Au2In2S3Se (C2); PET-MAD-S 1.6 (machine-learned potential); average volume per atom: 25 A^3/atom
ordered Si0.5Ge0.5 (P-4m2, #115), uniaxial strain ∥ [100]: +2%; GFN1-xTB (tight binding); average volume per atom: 23 A^3/atom
calcium aluminum tin hydride (CaAlSnH) (P3m1, #156); PBEsol; average volume per atom: 20 A^3/atom
ordered Mg0.75Zn0.25O (Pmmm, #47), under 12 GPa pressure; r2SCAN+rVV10; average volume per atom: 9 A^3/atom
Ga3PAs2 (Imm2, #44); PET-OMAD-S (machine-learned potential); average volume per atom: 22 A^3/atom
CsBe4P3 (P4/mmm), at 16 GPa; LDA; average volume per atom: 13 A^3/atom
In2AlGaN3As (Cm); r2SCAN; average volume per atom: 16 A^3/atom
Fe2RuOsSr2Si4 (C222, #21); r2SCAN+rVV10 (remark: not the ground state); average volume per atom: 17 A^3/atom
D03 Fe3Ge; HSE06; average volume per atom: 13 A^3/atom [expt.: Fe3Ge (P63/mmc): volume = 12.21 Å³/atom (diffraction)]
intermetallic Pt7Au (Fm-3m, #225); EAM (force field); average volume per atom: 15 A^3/atom
InGaAl2N4 (I-4), +3% biaxial strain in the (001) plane; CHGNet 0.3.0 (machine-learned potential); average volume per atom: 12 A^3/atom
silver mercury indium selenide (AgHgInSe3) (Cm, #8); PBEsol; average volume per atom: 28 A^3/atom